Ni7Si in Fm-3m, #225, uniaxial [111] strain of +1.2% | DFT (r2SCAN) | net magnetization: 0.45 μB/atom
NiFe in Pm-3m | DFT (r2SCAN) | net magnetization: 1.91 μB/atom; vs measured: NiFe (alloy, Fm-3m): saturation moment per atom 1.64 μB (magnetic induction)
inverse trirutile Cr2TeO6, FM | DFT (PBEsol) | net magnetization: 0.54 μB/atom
RbNaMnH6 in F-43m, on the lattice of KNaMnH6 | TASK | net magnetization: 0.33 μB/atom
V2S3Se in P3m1, on the lattice of Cr2S3Se | r2SCAN+D3(BJ) | net magnetization: 0.31 μB/atom
LuCoGaO4 in Cm, #8 | DFT (PBEsol) | net magnetization: 0.00 μB/atom
Fe2Ni9Pb in P4/mmm | hybrid DFT (HSE06) | net magnetization: 1.11 μB/atom
Ba3FeTa2O9 in P-3m1, +1.5% biaxial strain in the (0001) plane | DFT (r2SCAN) | net magnetization: 0.27 μB/atom
IrCo2Ni2 in C2/m, #12 | DFT (r2SCAN) | net magnetization: 1.18 μB/atom
MnCo3Ga2 in P-3m1, #164, uniaxial [1-100] strain of -1.2% | DFT (PBEsol) | net magnetization: 0.72 μB/atom
Cs2MnF4 in I4/mmm | HSEsol | net magnetization: 0.00 μB/atom
B2 CoFe, +1.5% isotropic strain within the (110) plane | DFT (PBEsol) | net magnetization: 2.25 μB/atom; vs measured: unstrained CoFe (Pm-3m): saturation moment per atom 2.5 μB (0 K)